Simulation summary

Crystal & Space group & System & Functional & Remark & Result & experimental value \\
\hline
TlCuZrSe$_{3}$ & #63 & - & HSE06 hybrid DFT & - & lattice parameter a 3.875 angstrom; length of lattice vector b 14.78 angstrom; unit cell dimension c 10.17 angstrom; crystallographic density D$_{x}$ 6.798 g/cm3; avg. NN distance r$_{NN}$ 2.625 angstrom; minimum atomic pair distance r$_{min}$ 2.419 angstrom & a = 3.847, b = 14.381, c = 10.15 Å (single crystal, single-crystal X-ray diffraction, on the paper's own axes) \\
Ba2Ag2CoO2Se2 & I4/mmm & - & DFT (PBEsol) & - & lattice parameter a 4.029 angstrom; unit cell dimension c 21.06 angstrom; crystallographic density D$_{x}$ 7.181 g/cm3; avg. NN distance r$_{NN}$ 2.490 angstrom; minimum atomic pair distance r$_{min}$ 2.015 angstrom & a = 4.223, c = 20.036 Å (298 K, powder X-ray diffraction) \\
LiNi$_{2}$Si & #225 & - & r2SCAN meta-GGA & - & lattice parameter a 5.485 angstrom & - \\
SrAu3In3 & Pmmn & - & r2SCAN meta-GGA & - & lattice parameter a 4.587 angstrom; length of lattice vector b 7.822 angstrom; unit cell dimension c 9.168 angstrom & a = 4.553 Å (X-ray diffraction, on the paper's own axes) \\
CaNiGa$_{6}$ & #123 & gallium-site indium (In$_{Ga}$) (9-fold site), site fraction 1/24 & r2SCAN meta-GGA & - & lattice parameter a 4.206 angstrom; unit cell dimension c 8.101 angstrom; ⟨d$_{NN}$⟩ (dopant site, 9-fold coordination) 2.806 angstrom; volumetric strain based on volume per atom 1.523 % & - \\
Ta$_{3}$C$_{2}$ & #166 & - & r2SCAN meta-GGA & - & lattice parameter a 3.135 angstrom; unit cell dimension c 22.41 angstrom; crystallographic density D$_{x}$ 14.80 g/cm3; avg. NN distance r$_{NN}$ 2.189 angstrom; minimum atomic pair distance r$_{min}$ 2.177 angstrom & - \\
theta-CuGa$_{2}$ & - & - & r2SCAN meta-GGA & - & lattice parameter a 2.816 angstrom; unit cell dimension c 5.753 angstrom & a = 2.83, c = 5.839 Å (θ, tetragonal) \\
stannite-type Cu$_{2}$HgSnSe$_{4}$ & - & - & r2SCAN meta-GGA & - & lattice parameter a 5.864 angstrom; unit cell dimension c 11.48 angstrom & a = 5.818, c = 11.48 Å (stannite, 300 K) \\
SrCr$_{2}$As$_{2}$ & #139 & - & r2SCAN meta-GGA & not the ground state & lattice parameter a 4.098 angstrom; unit cell dimension c 12.46 angstrom & a = 3.918, c = 13.05 Å \\
wurtzite-stannite Cu$_{2}$HgSiSe$_{4}$ & - & copper-site lead (Pb$_{Cu}$), site fraction 1/8 & r2SCAN meta-GGA & - & lattice parameter a 8.202 angstrom; length of lattice vector b 6.931 angstrom; unit cell dimension c 6.652 angstrom; ⟨d$_{NN}$⟩ (dopant site, 4-fold coordination) 2.904 angstrom; volumetric strain based on volume per atom 4.898 % & - \\
MgAl$_{2}$GeN$_{4}$ & #6 & nitrogen-site arsenic (As$_{N}$) (next to 1 Al, 1 Ge and 2 Mg), site fraction 1/16 & r2SCAN meta-GGA & - & lattice parameter a 5.163 angstrom; length of lattice vector b 3.168 angstrom; unit cell dimension c 5.651 angstrom; ⟨d$_{NN}$⟩ (dopant site, 4-fold coordination) 2.299 angstrom; volumetric strain based on volume per atom 4.499 % & - \\
Hf2ZrIrAu2Al3 & Amm2 & Na substituting for Zr, 1 in 4 & r2SCAN meta-GGA & - & lattice parameter a 4.119 angstrom; length of lattice vector b 11.62 angstrom; unit cell dimension c 6.740 angstrom; ⟨d$_{NN}$⟩ (dopant site, 11-fold coordination) 3.044 angstrom; volumetric strain based on volume per atom 0.276 % & - \\
NbIr$_{2}$ & #141 & - & r2SCAN meta-GGA & - & lattice parameter a 3.900 angstrom; unit cell dimension c 24.11 angstrom; crystallographic density D$_{x}$ 17.29 g/cm3; avg. NN distance r$_{NN}$ 2.724 angstrom; minimum atomic pair distance r$_{min}$ 2.706 angstrom & - \\
ThSi2-type yttrium disilicide & #141 & yttrium-site lead (Pb$_{Y}$), site fraction 1/10 & DFT (PBEsol) & - & lattice parameter a 3.948 angstrom; unit cell dimension c 14.60 angstrom; ⟨d$_{NN}$⟩ (dopant site, 12-fold coordination) 3.110 angstrom; volumetric strain based on volume per atom 1.327 % & - \\
Fe$_{5}$B$_{2}$Si & #140 & iron-site nickel (Ni$_{Fe}$) (3-fold site), site fraction 1/20 & r2SCAN meta-GGA & - & lattice parameter a 5.539 angstrom; unit cell dimension c 10.24 angstrom; ⟨d$_{NN}$⟩ (dopant site, 3-fold coordination) 2.143 angstrom; volumetric strain based on volume per atom -0.279 % & - \\
Ru$_{3}$Co$_{2}$NiCu$_{2}$ & #21 & - & DFT (PBEsol) & - & lattice parameter a 5.081 angstrom; length of lattice vector b 7.287 angstrom; unit cell dimension c 5.082 angstrom & - \\